First-principles data

Within PET-OMat-S (machine-learned potential), In4AsP3 (P-43m) is found to have a volume per atom of 27.2 Å³ per atom.
Within PBE, YSc2Al3N6 (P2/m) is found to have a volume per atom of 11.1 Å³ per atom.
Within r2SCAN+rVV10, TaMoS4 (Pmmn) is found to have a volume per atom of 18.8 Å³ per atom.
Within PBE, NiRu (R-3m) is found to have a volume per atom of 12.5 Å³ per atom.
Within MACE-MPA-0 (machine-learned potential), YTaO4 (P2_1) is found to have a volume per atom of 12.3 Å³ per atom. In experiments on YTaO4 (P2/c), the volume is 12.22 Å³/atom (diffraction).
Within PBE+D3(BJ), W2Mo2S5Te3 (Cm) is found to have a volume per atom of 20.8 Å³ per atom.
Pd3PtGe2Si2 (Pm) was studied in PBEsol, where its volume per atom equals 15.3 Å³ per atom.
WO3 (P4/nmm) was studied in PBE, where its volume per atom equals 14.3 Å³ per atom. In the lab, it shows a volume of 13.83 Å³/atom (diffraction).